CSi₅ (R32), (0001)-plane biaxial strain: -1% / GFN1-xTB (tight binding) / E_strain 2.417 meV per atom / average in-plane normal stress (+ tensile, − compressive) -2.239 GPa
ZrHf₄N₄ (I4/m) / r2SCAN / V/N 13.0 Å³/atom
AlZnCsP₂ (C2/m) / HSE06 / V/N 26.1 Å³/atom
Ti₂PBi (P6₃/mmc) / MS2 / calculated bandgap energy 0.00 eV
H₂TeNF₅ (P2₁), pressure: 1.5 GPa / rev-vdW-DF2 / longest N bond length in the first coordination shell 1.032 Å / volume change -7.573 %
RuCs₂Cl₂Br₄ (I4/mmm) / PBEsol / magnetization M 0.22 μB per atom
B2 VRu (Pm-3m), at 12 GPa / r2SCAN / length of lattice vector a 2.946 Å / ρ_calc 9.871 g cm⁻³ / average nearest-neighbour interatomic distance 2.551 Å / minimum first-shell coordination distance d_min of V 2.551 Å / longest V bond length in the first coordination shell 2.551 Å / volume change -3.975 %; vs experiment: VRu (Pm-3m) at ambient pressure: a = 2.99 Å (diffraction)
In₄Bi₃Ni₅ (P3m1) / LDA (remark: doubtful: it includes the strain energy of another functional's geometry) / formation enthalpy 0.18 eV/atom